First-principles data

monoclinic YSc$_{4}$AlN$_{6}$ in P2/m, no. 10 was studied in r²SCAN, where its a equals 5.534 angstrom, its unit-cell edge length b equals 3.188 angstrom and its unit cell dimension c equals 7.821 angstrom. trigonal TiRhZn in P$\bar{3}$m1, no. 164 was studied in r²SCAN, where its a equals 4.360 angstrom and its unit cell dimension c equals 5.254 angstrom. Al substituting for Sn in Mg7Sn in I4/mmm (1 in 9) was studied in r²SCAN, where its a equals 4.453 angstrom, its unit cell dimension c equals 18.09 angstrom, its average distance from the dopant site to its 12 nearest neighbors equals 3.098 angstrom and its volume change per atom equals -0.499 %. orthorhombic Na$_{2}$Pd$_{3}$O$_{4}$ in Immm, no. 71 was studied in r²SCAN, where its a equals 3.056 angstrom, its unit-cell edge length b equals 5.467 angstrom and its unit cell dimension c equals 13.14 angstrom. The point defect La$_\text{Y}$ in monoclinic BaYF$_{5}$ in C2/c, no. 15 (1/4 substitution) was studied in GGA-PBEsol, where its a equals 4.416 angstrom, its unit-cell edge length b equals 16.22 angstrom, its unit cell dimension c equals 5.895 angstrom, its average distance from the dopant site to its 8 nearest neighbors equals 2.391 angstrom and its volume change per atom equals 2.541 %. The point defect Sn$_\text{Al}$ in beta-Al$_{2}$TiO$_{5}$ in Cmcm, no. 63 (1/12 substitution) was studied in r²SCAN, where its a equals 3.621 angstrom, its unit-cell edge length b equals 9.450 angstrom, its unit cell dimension c equals 9.732 angstrom, its average distance from the dopant site to its 6 nearest neighbors equals 2.036 angstrom and its volume change per atom equals 2.547 %. Within GGA-PBEsol, Mn2FeSn in F-43m (remark: doubtful) is found to have an a of 5.924 angstrom. tetragonal MoRu$_{4}$Al$_{3}$ in P4/mmm, no. 123 was studied in r²SCAN, where its a equals 4.254 angstrom and its unit cell dimension c equals 6.032 angstrom. The point defect In$_\text{Si}$ in tetragonal CaRhSi in P4/nmm, no. 129 (1/8 substitution) was studied in r²SCAN, where its a equals 4.154 angstrom, its unit cell dimension c equals 6.992 angstrom, its average distance from the dopant site to its 4 nearest neighbors equals 2.693 angstrom and its volume change per atom equals 2.958 %. trigonal Pb$_{4}$Sn$_{2}$SeTe$_{5}$ in P3m1, no. 156 was studied in r²SCAN, where its a equals 4.540 angstrom. A (001)-oriented film of CaCrO$_{3}$ (around 8 Å in thickness) was studied in GGA-PBEsol (remark: not the ground state), where its a equals 5.305 angstrom, its unit-cell edge length b equals 7.405 angstrom, its mean distance to the closest neighbouring atom equals 1.918 angstrom and its thickness between the outermost atoms equals 7.216 angstrom. Within r²SCAN, tetragonal Ni$_{8}$Cu in I4/mmm, no. 139 is found to have an a of 7.406 angstrom, a unit cell dimension c of 3.485 angstrom, a calculated density of 9.262 g/cm3, a mean distance to the closest neighbouring atom of 2.443 angstrom and a smallest interatomic separation of 2.431 angstrom. rhombohedral RhCo$_{3}$ in R$\bar{3}$m, no. 166 was studied in GGA-PBEsol, where its a equals 2.547 angstrom and its unit cell dimension c equals 48.86 angstrom. Within r²SCAN, orthorhombic TaRu in Cmmm, no. 65 is found to have an a of 6.113 angstrom, a unit-cell edge length b of 6.793 angstrom, a unit cell dimension c of 3.029 angstrom, a calculated density of 14.89 g/cm3, a mean distance to the closest neighbouring atom of 2.702 angstrom and a smallest interatomic separation of 2.702 angstrom. Measurements on TaRu (L1_0, P4/mmm) find a density of 14.83 g/cm³. monoclinic InAuNiSn in C2/m, no. 12 was studied in r²SCAN, where its a equals 12.68 angstrom, its unit-cell edge length b equals 4.167 angstrom, its unit cell dimension c equals 7.180 angstrom, its calculated density equals 10.38 g/cm3, its mean distance to the closest neighbouring atom equals 2.624 angstrom and its lattice angle β of the conventional cell equals 124.4 °. Within r²SCAN, the point defect Cl$_\text{Se}$ (4-fold site) in orthorhombic ZrSe$_{2}$ in Pca2$_{1}$, no. 29 (1/16 substitution) is found to have an a of 6.732 angstrom, a unit-cell edge length b of 6.403 angstrom, a unit cell dimension c of 6.482 angstrom, an average distance from the dopant site to its 4 nearest neighbors of 2.833 angstrom and a volume change per atom of -0.346 %. Within GGA-PBEsol, tetragonal Ni$_{14}$GaAl in P4/mmm, no. 123 is found to have an a of 4.947 angstrom and a unit cell dimension c of 6.968 angstrom. The point defect Cd$_\text{Cu}$ in trigonal Ca$_{3}$Mg$_{2}$Cu$_{2}$As$_{4}$ in P$\bar{3}$m1, no. 164 (1/6 substitution) was studied in r²SCAN, where its a equals 4.264 angstrom, its unit cell dimension c equals 15.18 angstrom, its average distance from the dopant site to its 3 nearest neighbors equals 2.607 angstrom and its volume change per atom equals 2.137 %. Within r²SCAN, the point defect Zn$_\text{Al}$ (next to 6 Al, 5 Pt and 2 Rh) in rhombohedral RhPt$_{3}$Al$_{4}$ in R3, no. 146 (1/16 substitution) is found to have an a of 6.871 angstrom, a unit cell dimension c of 8.412 angstrom, an average distance from the dopant site to its 13 nearest neighbors of 2.800 angstrom and a volume change per atom of 0.037 %. tetragonal BaCu$_{2}$O$_{2}$ in I4$_{1}$/amd, no. 141 was studied in r²SCAN, where its a equals 5.725 angstrom and its unit cell dimension c equals 10.06 angstrom. Experimentally, it has a = 5.722, c = 10.064 Å (diffraction). Within HSE, Bi substituting for S (site 2 of 3) in Sr2SiS4 in P21/m (1 in 16) is found to have an a of 6.669 angstrom, a unit-cell edge length b of 6.739 angstrom, a unit cell dimension c of 8.346 angstrom, a mean separation between the doped site and its nearest neighbour (NN) of 2.578 angstrom and a volume change per atom of 3.570 %. Within GGA-PBEsol, Hg substituting for Ga in Y2Co2Ga in C2/m (1 in 6) is found to have an a of 3.712 angstrom, a unit-cell edge length b of 12.93 angstrom, a unit cell dimension c of 3.849 angstrom, an average distance from the dopant site to its 2 nearest neighbors of 2.717 angstrom and a volume change per atom of 0.981 %. Within r²SCAN+D3(BJ), triclinic Bi$_{4}$STe$_{5}$ in P1, no. 1 is found to have an a of 4.331 angstrom, a unit-cell edge length b of 7.486 angstrom and a unit cell dimension c of 10.69 angstrom. The point defect In$_\text{Sb}$ in trigonal SrAgCu$_{2}$Sb$_{2}$ in P$\bar{3}$m1, no. 164 (1/8 substitution) was studied in r²SCAN, where its a equals 4.443 angstrom, its unit cell dimension c equals 7.750 angstrom, its average distance from the dopant site to its 10 nearest neighbors equals 3.030 angstrom and its volume change per atom equals -0.292 %. Within r²SCAN, the point defect Zn$_\text{Li}$ in orthorhombic LiTlSSe in I2$_{1}$2$_{1}$2$_{1}$, no. 24 (25% Zn-doped) is found to have an a of 5.849 angstrom, a unit-cell edge length b of 5.953 angstrom, a unit cell dimension c of 11.92 angstrom, an average distance from the dopant site to its 4 nearest neighbors of 2.399 angstrom and a volume change per atom of 1.892 %. Within HSE, Sb substituting for S (site 2 of 4) in Ag2ZnSiS4 in Pc (1 in 16) is found to have an a of 6.526 angstrom, a unit-cell edge length b of 6.589 angstrom, a unit cell dimension c of 10.39 angstrom, an average distance from the dopant site to its 4 nearest neighbors of 2.651 angstrom and a volume change per atom of 2.231 %. Within r²SCAN, the point defect Ru$_\text{Pt}$ (site 3 of 4) in monoclinic TiPt$_{4}$Pd$_{3}$Si$_{8}$ in Pm, no. 6 (1/8 substitution) is found to have an a of 5.560 angstrom, a unit-cell edge length b of 3.488 angstrom, a unit cell dimension c of 12.37 angstrom, an average distance from the dopant site to its 10 nearest neighbors of 2.667 angstrom and a volume change per atom of -0.683 %. Re substituting for Cu in CuBS2 in I-42d (10% Re) was studied in r²SCAN, where its a equals 5.009 angstrom, its unit cell dimension c equals 9.021 angstrom, its average distance from the dopant site to its 4 nearest neighbors equals 2.281 angstrom and its volume change per atom equals 0.619 %. Within GGA-PBEsol, the point defect Sb$_\text{Au}$ (next to 9 Au and 3 Sn) in zeta′-Au$_{5}$Sn (1/20 substitution) is found to have an a of 5.243 angstrom, a unit cell dimension c of 13.92 angstrom, an average distance from the dopant site to its 12 nearest neighbors of 3.045 angstrom and a volume change per atom of 3.021 %. Within r²SCAN, trigonal ZrTiVN$_{3}$ in P3m1, no. 156 is found to have an a of 3.067 angstrom and a unit cell dimension c of 7.422 angstrom. Ag substituting for Mo in TiV2Mo in F-43m (25% Ag) was studied in r²SCAN, where its a equals 6.165 angstrom, its average distance from the dopant site to its 8 nearest neighbors equals 2.734 angstrom and its volume change per atom equals 0.610 %. Within r²SCAN, hexagonal YAuSi in P$\bar{6}$m2, no. 187 is found to have an a of 4.218 angstrom and a unit cell dimension c of 4.046 angstrom.